Simulation summary

compound; symmetry; system; method; remark; result; measured
LiNO3; R3m, no. 160; -; r²SCAN+D3(BJ); -; harmonic average of the effective mass of holes over crystal directions 1.959 m₀; -
Ga4TeSeS2; P3m1; -3.6% biaxial strain in the (0001) plane; r²SCAN+D3(BJ); -; calculated energy gap 0.29 eV; -
wurtzite InSb; -; +0.75% strain applied along the [1-100] axis; GGA-PBEsol; -; mean atomic volume 34.8 Å³ per atom; unstrained InSb (F-43m): volume = 33.98 Å³/atom (diffraction)
KScRu2O6; Amm2, no. 38; -; SevenNet-0 (machine-learned potential); -; E_f -1.57 eV per atom; -
InGa2Sb3; C222, no. 21; -; PBE+rVV10L; doubtful: it includes the strain energy of another functional's geometry; E_f -0.09 eV per atom; -
GaAlS3; Cc, no. 9; -; GLLB-SC; -; CBM effective mass 0.40 m₀; -
YGaN2; P4/mmm, no. 123; -; r²SCAN; -; mean atomic volume 12.6 Å³ per atom; -
Fe5Ni3; C222, no. 21; +1% isotropic strain within the (001) plane; SevenNet-0 (machine-learned potential); -; "E_strained − E_unstrained 1.682 meV/atom; average in-plane normal stress (+ tensile, − compressive) 2.323 GPa"; -
Cd4Hg2SSe5; P3m1, no. 156; +0.8% isotropic strain within the (11-20) plane; PBE+D3; -; mean atomic volume 28.8 Å³ per atom; -
Pb2SiSe4; P2_1/c, no. 14; +1.5% isotropic strain within the (001) plane; PET-OMAD-S (machine-learned potential); -; "E_strained − E_unstrained 1.054 meV/atom; average in-plane normal stress (+ tensile, − compressive) 0.294 GPa"; -
Sr2TiNbO6; P4/mmm, no. 123; pressure: 8 GPa; GGA-PBE; -; volume change -4.175 %; -
Hf2NiCu; Amm2, no. 38; -0.8% isotropic strain within the (010) plane; GGA-PBE; -; "electronic DOS in a window of about ±0.2 eV centered on the Fermi energy 0.978 states/eV per atom; mean magnitude of the group velocity on the Fermi surface 2.266 10⁵ m/s"; -
TiSnS4; -; 2D sheet; GGA-PBE; -; softest optical mode frequency at q = 0 (negative if unstable) -143.4 cm⁻¹; -
In2Bi; P6/mmm, no. 191; -; GGA-PBE; doubtful; electronic DOS in a window of about ±0.2 eV centered on the Fermi energy 0.429 states/eV per atom; -
SnWO5; I4mm; -; HSE; -; calculated energy gap 3.77 eV; -
WS3; P6/mmm, no. 191; -; GGA-PBEsol; -; "lattice parameter along the a axis 9.028 Å; unit-cell parameter c 4.636 Å; calculated density 4.263 g/cm^3; avg. NN distance r_NN 2.323 Å; smallest separation between any tungsten atom and another atom 2.318 Å"; -